| Crystal | Symmetry | Method | Mean atomic volume [Å3/atom] | experiment |
|---|---|---|---|---|
| Cu₂Co | #12 | MEAM (force field) | 11.7 | - |
| hexagonal Pt₂Si | - | MACE-MPA-0 (machine-learned potential) | 14.8 | Pt2Si (I4/mmm): volume = 15.49 Å³/atom (diffraction) |
| Li2CuMo2O8 | P-1 | r2SCAN | 10.7 | - |
| Ti₅C₂N₃ | #12 | PET-MAD-S 1.6 (machine-learned potential) | 9.8 | - |
| SnMgGeO₅ | #38 | PBE | 12.3 | - |
| Y₄TaSbNb₂O₁₆ | #5 | PBEsol | 12.1 | - |
| AcOCl | #129 | LDA | 20.2 | volume = 21.31 Å³/atom (diffraction) |
| AgKCsSbCl₆ | #216 | PBEsol | 29.2 | - |